## In<sub>2</sub>BAs<sub>3</sub>O<sub>12</sub> in P6<sub>3</sub>/m, no. 176
r2SCANh results
magnetic moment per atom: 0.00 μ_B/atom

## Bi<sub>3</sub>InSe<sub>6</sub> in R3m, no. 160
r2SCAN+rVV10 results
cell volume per atom: 28.1 Å³/atom

## ordered In0.75Al0.25Bi in P-43m, #215, (100)-oriented surface
r2SCAN+rVV10 results
surface energy: 0.36 J m-2

## TiNb<sub>5</sub>C<sub>5</sub> in C2/m, no. 12
r²SCAN results
density ρ: 7.26 g/cm3
decomposition energy ΔE<sub>d</sub> (compound minus competing phases): 29 meV/atom
cohesive energy of the solid: 7.52 eV/atom
Fermi-level density of states: 0.33 per eV per atom

## CaF2 in Pnma
Boltzmann equation in r2SCAN results
fractional contribution of intermode tunnelling to κ<sub>ph</sub> at room temperature from the phonon Boltzmann equation in r2SCAN: 23.36 %
ratio of the largest to the smallest principal lattice thermal conductivity at room temperature calculated with r2SCAN: 1.07
lattice thermal conductivity along the least conductive direction at room temperature (r2SCAN): 2.72 W m-1 K-1
mode-averaged phonon linewidth normalized by frequency at room temperature with the r2SCAN meta-GGA: 4.6 %
isotropic average of the lattice thermal conductivity tensor at room temperature (Boltzmann transport, r2SCAN meta-GGA): 2.83 W m-1 K-1
measured: CaF2 (Fm-3m): thermal conductivity = 9.7 W/(m K)

## Ta<sub>3</sub>GeC in Cmcm, no. 63
r²SCAN results
density ρ: 14.35 g/cm3
decomposition energy ΔE<sub>d</sub> (compound minus competing phases): -3 meV/atom
cohesive energy of the solid: 7.64 eV/atom
Fermi-level density of states: 0.36 per eV per atom

## calcium magnesium orthosilicate olivine
Boltzmann equation in r2SCAN results
fractional contribution of intermode tunnelling to κ<sub>ph</sub> at room temperature from the phonon Boltzmann equation in r2SCAN: 6.22 %
κ<sub>ph</sub> anisotropy ratio (max/min, 300 K, r2SCAN-BTE): 1.52
lattice thermal conductivity along the least conductive direction at room temperature (r2SCAN): 5.09 W m-1 K-1
r2SCAN Boltzmann-equation mean phonon linewidth relative to frequency at room temperature: 1.55 %
isotropic average of the lattice thermal conductivity tensor at room temperature (Boltzmann transport, r2SCAN meta-GGA): 6.84 W m-1 K-1
measured: thermal conductivity = 3.31 W/(m K) (polycrystal, 98.3% dense, 308 K, steady state on a machined disk)

## BaYCd<sub>4</sub> in P6/mmm, no. 191
isotropic Eliashberg theory in r2SCAN results
T<sub>c</sub> (iso. Eliashberg, r2SCAN): 0.6 K